[PBE+D3] rock-salt LiCl (space group Fm-3m): volume per atom = 16.7 Å³ per atom [measured: volume 17.00 Å³/atom (diffraction)]
[DFT (PBE)] molybdenum mononitride (MoN) (space group P63/mmc), neutral O_i, supercell of 32 atoms, under nitrogen-rich conditions: E_f = 2.70 eV
[PBE+D3(BJ)] Mo2TeS3 (space group Cm): volume per atom = 19.0 Å³ per atom
[DFT (PBEsol)] Ca3NSb (space group Pm-3m), Se_Sb, 1 out of 7: a = 4.797 Å, average nearest-neighbor distance at the 12-coordinate dopant site = 3.411 Å, lattice volume change on a per-atom basis = -0.822 %
[vdW-DF] TaNbCN (space group R3m), neutral C vacancy, 28-atom cell, from the pure elements (remark: doubtful: it includes the strain energy of another functional's geometry): E_f = 0.60 eV
[SevenNet-l3i5 (machine-learned potential)] NaLiNb2O6 (space group R3): volume per atom = 12.5 Å³ per atom
[r2SCAN meta-GGA] BaFe2Al9 (space group P6/mmm) (remark: doubtful): density of states N(E) averaged over approximately EF ± 0.4 eV = 0.498 states/eV per atom
[DFT-LDA] Cd2AsPSe6, neutral Se_Cd (site 2 of 2) in a sheet, 30-atom supercell (remark: doubtful): ionization energy = 5.58 eV
[r2SCAN meta-GGA] In2AsP(11-20) slab (space group P3m1), 6.3 Å thick layer: ionization energy = 5.56 eV
[PBE+D3(BJ)] VPBr (space group P63mc): a = 3.275 Å, length of lattice vector c = 11.73 Å
[DFT-LDA] TaW3Si8 (space group Cmmm), Sn_Si (next to 5 Si, 1 Ta and 4 W), 1 out of 24 (remark: doubtful: it includes the strain energy of another functional's geometry): substitution energy E_sub = 2.25 eV
[DFT (PBEsol)] hcp lead(0001) slab (space group P63/mmc), 17.5 Å thick layer: density of states N(E) averaged over approximately EF ± 0.2 eV = 0.504 states/eV per atom
[DFT (PBE)] CsTlPb2F6 (space group R3), neutral V_Pb (site 1 of 2), 30-atom supercell: average outward displacement of the defect's nearest neighbors = 0.509 Å, largest displacement magnitude among host-lattice atoms = 1.077 Å
[DFT (PBEsol)] TiTaCN(11-20) slab (space group R3m), 4.6 Å thick layer: mean nearest-neighbour distance = 2.085 Å, film thickness (nucleus to nucleus) = 3.183 Å, shortest nearest-neighbor distance = 2.022 Å
[DFT (PBE)] TaNb3As6P2 (space group Cm): mean Nb–neighbor distance (9 nearest neighbors) = 2.717 Å, mean Ta–neighbor distance (9 nearest neighbors) = 2.740 Å
[DFT (PBE)] δ-AuSn(10-10) slab, 11.3 Å thick layer: work function Φ = 4.08 eV